Computed values

* tetragonal SrCr2As2 (space group I4/mmm): PBE lattice constant a 3.926 Å, lattice constant c 13.10 Å, density 5.615 g/cm³, mean distance to the nearest neighbour 2.647 Å; vs experiment: a = 3.918, c = 13.05 Å
* monoclinic Bi3Fe2NiO9 (space group C2/m): PBE+U lattice constant a 17.80 Å, lattice constant b 7.891 Å, lattice constant c 5.646 Å, β of the conventional cell 107.6 °
* cubic Ni2Zn2OF6 (space group Fd-3m): PBE+U magnetic moment 0.00 μB per atom
* Nb2ZrO6 (space group Immm): SevenNet-0 (machine-learned potential) formation energy -2.64 eV per atom
* hexagonal Ti2WC2Si (space group P6_3mc): PET-MAD-S 1.6 (machine-learned potential) elastic constant C44 171.5 GPa
* CuAu-ordered GaAlN2 (space group P-4m2), +3% biaxial strain in the (110) plane: PBEsol strain normal to the (110) plane -3.461 %
* rhombohedral NbMo (space group R-3m): r2SCAN volume 17.2 Å³ per atom
* Cu4O3 (space group I41/amd), +3.6% biaxial strain in the (001) plane, other dimensions held: LDA mean distance to the nearest neighbour 1.870 Å, shortest distance from O to its first shell of neighbours 1.834 Å, longest distance from O to its first shell of neighbours 2.007 Å
* monoclinic LuTaO4 (space group P2_1/c): HSE06@PBE computed smallest direct gap 5.781 eV
* ScTiO3 (space group R-3c): r2SCAN density of states within about 0.2 eV of the Fermi level 0.163 states/eV per atom, spin polarisation near the Fermi level 99.49 %, largest spin moment on one atom 0.596 μB
* cubic Ta3Ni2Si (space group Fd-3m): PBEsol lattice constant a 11.07 Å, density 13.49 g/cm³, mean distance to the nearest neighbour 2.520 Å, shortest distance from Ni to its first shell of neighbours 2.391 Å, longest distance from Ni to its first shell of neighbours 2.716 Å
* hexagonal SnSe2 (space group P6_3mc), on the lattice of SnS2: PBE+D3(BJ) mean distance to the nearest neighbour 2.677 Å, mean distance from the Se site to its 3 nearest neighbours 2.678 Å
* tetragonal GeSc2Se2Te2 (space group I-4m2): r2SCAN formation energy -1.12 eV per atom
* monoclinic Ga3V3N8 (space group Pm): r2SCAN (remark: doubtful) electron effective mass 1.02 electron masses
* tetragonal NaMn2InTe4 (space group I-42m), +4.5% uniaxial strain along [110]: r2SCAN (remark: doubtful) hole mass (harmonic mean over directions) 1.960 m_e
* trigonal ordered Zr0.5Ti0.5Te2 (space group P-3m1): r2SCAN density of states within about 0.2 eV of the Fermi level 0.345 states/eV per atom
* Ta3Zr2NbN3 (space group Cm), +1.5% biaxial strain in the (001) plane: PBEsol density of states within about 0.2 eV of the Fermi level 0.340 states/eV per atom, energy relative to the unstrained cell 8.460 meV/atom, mean in-plane stress, positive in tension 6.477 GPa
* w-BN: revPBE+D3(BJ) bulk modulus 385 GPa; vs experiment: bulk modulus = 375 GPa (wurtzite)
* SnW2O8 (space group Cmmm): CHGNet 0.3.0 (machine-learned potential) bulk modulus 236 GPa
* monoclinic AgInSn (space group Cm): PET-OMat-S (machine-learned potential) (remark: without LO-TO splitting) highest zone-center phonon 133 cm⁻¹
* trigonal PdPtAsI (space group P3m1): SevenNet-0 (machine-learned potential) (remark: without LO-TO splitting) highest zone-center phonon 170 cm⁻¹
* ordered GaTe0.5Se0.5, sheet, +1% biaxial strain in its plane: revPBE (remark: without LO-TO splitting) highest zone-center phonon 269 cm⁻¹
* orthorhombic Hf2VTiO8 (space group C222): r2SCAN magnetic moment 0.08 μB per atom
* orthorhombic Zr2CoAg (space group Amm2): PET-OMat-S (machine-learned potential) shear modulus (Hill average) 24.56 GPa, Young's modulus (Hill average) 68.60 GPa, Poisson's ratio (Hill average) 0.397, longitudinal speed of sound in a polycrystal 4.285 km/s, transverse speed of sound in a polycrystal 1.775 km/s, elastic Debye temperature 225.7 K
* trigonal TbCrTeO6 (space group P-31c): PBE+U formation energy -2.54 eV per atom
* orthorhombic Sr3CaHF7 (space group Amm2): PBE computed smallest direct gap 5.129 eV
* cubic SnTe2 (space group Fd-3m): PBE volume 33.8 Å³ per atom
* monoclinic Sn2GeSiO8 (space group C2/m): PBEsol computed smallest direct gap 1.066 eV
* tetragonal Sn3Si2C (space group I-4m2): LDA formation energy 0.54 eV per atom
* cubic Cs2MoZnF6 (space group Fm-3m): RPBE+U density of states within about 0.2 eV of the Fermi level 0.766 states/eV per atom, spin polarisation near the Fermi level 100 %, largest spin moment on one atom 1.748 μB
* trigonal Sr3MgNb2O9 (space group P-3m1), +1% uniaxial strain along [11-20]: RPBE computed smallest direct gap 2.958 eV
* monoclinic InNbS2Se2 (space group Pm), +0.75% uniaxial strain along [001]: PBE+D3(BJ) longest distance from Se to its first shell of neighbours 2.740 Å, mean transverse strain -0.057 %